Simulation summary

Task: estimate the DFT (PBEsol) result for LuTaO4 (lutetium tantalate) in P-4m2, #115 (at 9 GPa).
Answer: calculated bandgap 1.98 eV

Q: What does PBE0@PBE give for ordered Hg0.5Zn0.5S in Cm, #8?
A: The calculated bandgap is 2.13 eV.

When LuFe2O4 (R-3m) is measured, the band gap is 0.5 eV (optical spectroscopy).
Task: estimate the DFT (PBEsol) result for LuFe2O4 (lutetium iron oxide) in R-3m, #166 (spins ferromagnetic).
Answer: calculated bandgap 0.00 eV

In the lab, InGa4N5 (alloy, P63mc) shows a band gap of 2.58 eV (film, 51 nm, band-edge photoluminescence peak).
Task: estimate the hybrid DFT (HSE06) result for InGa4N5 in I-4m2.
Answer: calculated bandgap 2.20 eV

Q: What does DFT (r2SCAN) give for HfTaC2 (hafnium tantalum carbide) in P2/m, #10 (+1.2% uniaxial strain along [100])?
A: The calculated bandgap is 0.00 eV.

Task: estimate the DFT (PBE) result for PbTiO2Te in I4mm, #107.
Answer: calculated bandgap 0.00 eV

Experiment gives unstrained Fe2GeO4 (spinel, Fd-3m) an optical gap of 2.3 eV (single crystal, approximate, optical absorption edge).
Q: What does DFT (r2SCAN) give for Fe2GeO4 (iron orthogermanate) in Fd-3m, #227 (on the lattice of Co2GeO4)?
A: The calculated bandgap is 0.00 eV.

Q: What does DFT (PBE) give for WSnS2Se2 in P-6m2, #187?
A: The calculated bandgap is 0.00 eV.

Task: estimate the hybrid DFT (HSE06) result for In4As3P in P-43m.
Answer: calculated bandgap 0.44 eV

In the lab, unstrained TiO2 (rutile, P42/mnm) shows a band gap of 3.0 eV (direct).
Task: estimate the DFT (PBEsol) result for rutile (titania) (-0.5% biaxial strain in the (001) plane).
Answer: calculated bandgap 1.86 eV

Q: What does DFT (r2SCAN) give for Co2ZrSi2 (cobalt zirconium silicide) in I4/mmm, #139 (-3% biaxial strain in the (110) plane)?
A: The calculated bandgap is 0.00 eV.

Task: estimate the PBE0@PBE result for Ga2Al5As7 in C2 (-1.5% biaxial strain in the (100) plane).
Answer: calculated bandgap 2.56 eV